## cubic LaAlF$_{6}$ in No. 225
EV93 results
calculated smallest direct gap: 6.311 eV

## MgTe in R3m
HSE06 hybrid DFT results
calculated smallest direct gap: 3.260 eV
measured: MgTe (F-43m): band gap = 3.6 eV

## orthorhombic Cu$_{2}$HgSnSe$_{2}$Te$_{2}$ in No. 42, +1% uniaxial strain along [010]
HSE06 hybrid DFT results
remark: doubtful
calculated smallest direct gap: 0.248 eV

## rhombohedral LuKO$_{2}$ in No. 166
PBEsol+U results
calculated smallest direct gap: 0.810 eV

## bismuthinite (bismuth sulfide), +0.75% biaxial strain in the (100) plane
GW (G0W0@r2SCAN) results
calculated smallest direct gap: 1.921 eV
measured: Bi2S3 (Pnma): smallest direct gap = 1.7 eV (electrodeposited film)

## rhombohedral LiNbSe$_{3}$ in No. 161
GGA-PBEsol results
calculated smallest direct gap: 0.655 eV

## MgHg3SeTe3 in R3m
HSEsol results
calculated smallest direct gap: 0.326 eV

## SrMg2N2 in P-3m1
GGA-PBEsol results
calculated smallest direct gap: 1.808 eV

## MgCd3O4 in P-4m2
GGA-PBEsol results
calculated smallest direct gap: 0.174 eV

## tetragonal LiBiOSe in No. 129
SCAN results
calculated smallest direct gap: 1.680 eV

## tetragonal Sr$_{3}$In$_{2}$O$_{6}$ in No. 139
HSE06 hybrid DFT results
calculated smallest direct gap: 3.188 eV

## GaAlSrSe4 in Ama2, #40, on the lattice of BaAlGaSe4
DD-RSH-CAM results
calculated smallest direct gap: 4.229 eV

## GaScIn2N4 in Cm, -1% biaxial strain in the (100) plane
HSE06 hybrid DFT results
calculated smallest direct gap: 2.830 eV
energy relative to the unstrained cell: 3.389 meV/atom
mean in-plane stress, positive in tension: -4.832 GPa

## trigonal GaAl$_{2}$BP$_{4}$ in No. 156, +1% biaxial strain in the (0001) plane
DD-r2SCANH results
calculated smallest direct gap: 1.498 eV

## Y2ScAg3O6 in C2/m
r2SCAN meta-GGA results
calculated smallest direct gap: 2.787 eV

## trigonal AcScTeO$_{6}$ in No. 149, +2% uniaxial strain along [0001]
HSE06 hybrid DFT results
calculated smallest direct gap: 4.887 eV
energy relative to the unstrained cell: 2.203 meV/atom
uniaxial stress, positive in tension: 2.436 GPa

## monoclinic Pt$_{2}$Cu$_{2}$AsPS$_{4}$ in No. 8, at 12 GPa
HSE06 hybrid DFT results
calculated smallest direct gap: 1.502 eV

## monoclinic ordered Al$_{0.5}$In$_{0.5}$P$_{0.25}$As$_{0.25}$Sb$_{0.5}$ in No. 8
HISS results
calculated smallest direct gap: 0.803 eV

## tetragonal B$_{2}$NP in No. 115, +2% uniaxial strain along [001]
GFN1-xTB (tight binding) results
calculated smallest direct gap: 3.191 eV

## rhombohedral ordered In$_{0.375}$Ga$_{0.625}$P$_{0.25}$As$_{0.75}$ in No. 160, at 2 GPa
HSE06 hybrid DFT results
calculated smallest direct gap: 0.805 eV

## orthorhombic barium aluminum niobate (Ba$_{2}$AlNbO$_{6}$) in No. 47, on the lattice of Pb2AlNbO6
HSE06 hybrid DFT results
calculated smallest direct gap: 2.022 eV

## tI16-B$_{2}$CO
HSE06 hybrid DFT results
calculated smallest direct gap: 4.955 eV

## stishovite (SiO2) in P42/mnm, -2% uniaxial strain along [100]
B1WC results
calculated smallest direct gap: 7.452 eV
measured: unstrained SiO2 (P42/mnm): optical gap = 8.75 eV (single crystal, 290 K, optical absorption threshold)

## rhombohedral ordered Mg$_{0.6}$Zn$_{0.4}$S$_{0.6}$Se$_{0.4}$ in No. 160
DD-r2SCANH results
calculated smallest direct gap: 3.916 eV